{"formula": "MnSO4", "sg": "Cmcm", "observed": "formation enthalpy = -254.6 kcal/mol (298 K, evaluated from literature data)", "xc": "r2SCAN+U", "formation energy [eV per atom]": -1.8}
{"formula": "OsIn2Ga", "sg": "P42/mnm", "xc": "PBE", "formation energy [eV per atom]": -0.1}
{"formula": "Sc2NiH9", "sg": "Immm", "xc": "r2SCAN", "formation energy [eV per atom]": -0.1}
{"formula": "SrFe4Al8", "sg": "I4/mmm", "xc": "r2SCAN", "formation energy [eV per atom]": -0.2}
{"formula": "Y2Pt3Al", "sg": "Immm", "xc": "r2SCAN", "formation energy [eV per atom]": -1.2}
{"formula": "CaBi2Te4", "sg": "R-3m", "xc": "rev-vdW-DF2", "formation energy [eV per atom]": -0.6}
{"formula": "BaAl2GeSi", "sg": "P4/mmm", "case": "treated as non-magnetic", "xc": "r2SCAN", "formation energy [eV per atom]": -0.4}
{"formula": "Cs2In3Br9", "sg": "P-3m1", "xc": "r2SCAN", "formation energy [eV per atom]": -1.3}
{"formula": "Na2SnSe3", "sg": "Cc", "xc": "r2SCAN+rVV10", "formation energy [eV per atom]": -0.9}
{"formula": "KCuVSe3", "sg": "Cmcm", "xc": "r2SCAN", "formation energy [eV per atom]": -0.9}
{"formula": "KLiSO4", "sg": "P63", "xc": "HSE06", "formation energy [eV per atom]": -2.0}
{"formula": "Ti2OsIrCu2", "sg": "P4mm", "xc": "PBE", "formation energy [eV per atom]": -0.4}
{"formula": "Th3SnN", "sg": "Pm-3m", "xc": "r2SCAN", "formation energy [eV per atom]": -0.9}
{"formula": "PbFCl-type GdOCl", "observed": "formation enthalpy = -981.5 kJ/mol (solution calorimetry in 1.000 N HCl)", "xc": "r2SCAN+rVV10", "formation energy [eV per atom]": -3.5}
{"formula": "LaCrSiN", "sg": "P4/nmm", "xc": "r2SCAN", "formation energy [eV per atom]": -0.9}
{"formula": "NbBeB", "sg": "I41md", "xc": "r2SCAN", "formation energy [eV per atom]": -0.7}
{"formula": "Cs2P4S11", "sg": "C2", "xc": "r2SCAN+rVV10", "formation energy [eV per atom]": -0.6}
{"formula": "MnGaRuO6", "sg": "P42nm", "xc": "r2SCAN", "formation energy [eV per atom]": -1.6}
{"formula": "In3BrCl2", "sg": "Cmcm", "xc": "rev-vdW-DF2", "formation energy [eV per atom]": -0.9}
{"formula": "MnMo2O4", "sg": "Cmcm", "xc": "r2SCAN+U", "formation energy [eV per atom]": -1.9}
{"formula": "LuO(OH)", "sg": "P21/m", "xc": "HSE06", "formation energy [eV per atom]": -2.7}
{"formula": "Lu3C4", "sg": "P4/mmm", "xc": "r2SCAN", "formation energy [eV per atom]": -0.5}
{"formula": "MoO(OH)2·H2O", "sg": "Pc", "xc": "r2SCAN+U+rVV10", "formation energy [eV per atom]": -1.3}
{"formula": "chalcopyrite CdGeP2", "sg": "I-42d", "observed": "formation enthalpy = -97.2 kJ/mol", "xc": "r2SCANh", "formation energy [eV per atom]": -0.2}